BaIn2Te4 (I422, tetragonal), (100) slab, 16.9 Å film by HSE -> calculated band gap 1.9 eV
CrB-type BTa, (100) slab, 9.8 Å film by GGA-PBEsol -> γ_surf 4.5 J m⁻²
Al3AuRh2Zr3 (P-62m, hexagonal), (10-10) slab, 12.5 Å film by r²SCAN -> electron work function 3.9 eV
H2O10U3 (P-1, triclinic), nitrogen atom occupying an oxygen lattice site (site 5 of 5), 1 in 20 by GGA-PBEsol -> length of lattice vector a 5.444 Å, unit-cell edge length b 5.849 Å, unit-cell parameter c 7.399 Å, average distance from the dopant site to its nearest neighbor 1.896 Å, volumetric strain based on volume per atom -0.243 %
Al2As7Ga5 (I-4m2, tetragonal), neutral vacancy on the arsenic sublattice (site 1 of 4), 28-atom cell, from the pure elements by HSE (remark: doubtful: it includes the strain energy of another functional's geometry) -> ΔE_f 3.3 eV
Al4AsP2Sb (P3m1, trigonal), (11-20) slab, 4.0 Å film by HSE -> calculated smallest valence-to-conduction band gap at the same k-point 2.729 eV
Al8AsCd2P5Sb2Se2 (Pm, monoclinic) by GGA-PBEsol (remark: doubtful) -> CBM effective mass 0.37 m_0
IrPt3 (P4/nmm), (100) surface, 5.5 Å film by GGA-PBEsol (remark: doubtful) -> density of electronic states g(E) within roughly 0.2 eV on either side of the Fermi level 1.466 states/eV per atom
Al4LaY5 (P4/mmm, tetragonal), (110) slab, 10.0 Å film by GGA-PBEsol -> electron work function 3.3 eV
Hg4Se2Te3Zn (Imm2, orthorhombic), neutral native selenium interstitial, 30-atom cell, from the pure elements by GGA-PBEsol -> ΔE_f 0.8 eV
CoCuRu, (10-10) slab, about 9 Å thick, with Pd for the outermost Cu by GGA-PBEsol -> net spin moment 0.6 μ_B/atom
In3Mg2S8V (R-3m, rhombohedral) by DFT-LDA -> density of electronic states g(E) within roughly 0.4 eV on either side of the Fermi level 0.270 states/eV per atom, spin polarization near the Fermi level 99.40 %, highest spin moment of any atom 2.160 μ_B
t-LaO4V, yttrium atom occupying a lanthanum lattice site, 1 in 8 by HSE03 -> calculated largest gap near E_F 4.304 eV, calculated energy gap between occupied and unoccupied states 4.304 eV; vs observed: LaO4V (P21/c): optical gap = 3.4 eV (roughly, from a Tauc plot that assumes an indirect gap, at room temperature, by diffuse reflectance, on a polycrystal)
Ag8In3Sr3 (C2/m, monoclinic), neutral indium-on-silver antisite (6-fold site), 28-atom cell by r²SCAN -> density of electronic states g(E) within roughly 0.4 eV on either side of the Fermi level 0.419 states/eV per atom
Cl4Cs2O2Ru (I4/mmm, tetragonal) by HSE -> volume per atom 31 Å^3/atom
Mo2NiW3 (Amm2, orthorhombic) by r²SCAN -> density of electronic states g(E) within roughly 0.2 eV on either side of the Fermi level 0.742 states/eV per atom
Hf4In2N7Sc (C2/m, monoclinic), lead atom occupying an indium lattice site, 1 in 4 by DFT-LDA (remark: doubtful: it includes the strain energy of another functional's geometry) -> ΔE_sub 1.6 eV
CdMgSSe (Pm, monoclinic) by HSE12 (remark: doubtful) -> hole effective mass (harmonic mean over directions) 0.680 m_0
Cu2Pd3W (P4/mmm, tetragonal), (110) slab, 5.9 Å film by r2SCAN+SOC (remark: doubtful: it includes the strain energy of another functional's geometry) -> γ_surf 2.1 J m⁻²
Y4Bi3 (I-43d), Cd substituting for Bi, 1 in 12 by r²SCAN -> ΔE_sub 1.5 eV
MgAuSb, (110) film, about 11 Å thick (on the ordered crystal's own axes), with Cd for the outermost Mg by vdW-DF2 -> electron work function 4.5 eV
As2NbRh (Pnma, orthorhombic), (001) slab, 12.7 Å film by HSE -> density of electronic states g(E) within roughly 0.2 eV on either side of the Fermi level 0.368 states/eV per atom
Cl6HfRb2 (R-3, rhombohedral), (10-11) slab, 11.6 Å film by MS-PBEl (remark: doubtful: it includes the strain energy of another functional's geometry) -> γ_surf 0.0 J m⁻²
Cu4PtRh (P4/mmm, tetragonal), (110) slab, 3.8 Å film by TM -> density of electronic states g(E) within roughly 0.2 eV on either side of the Fermi level 1.139 states/eV per atom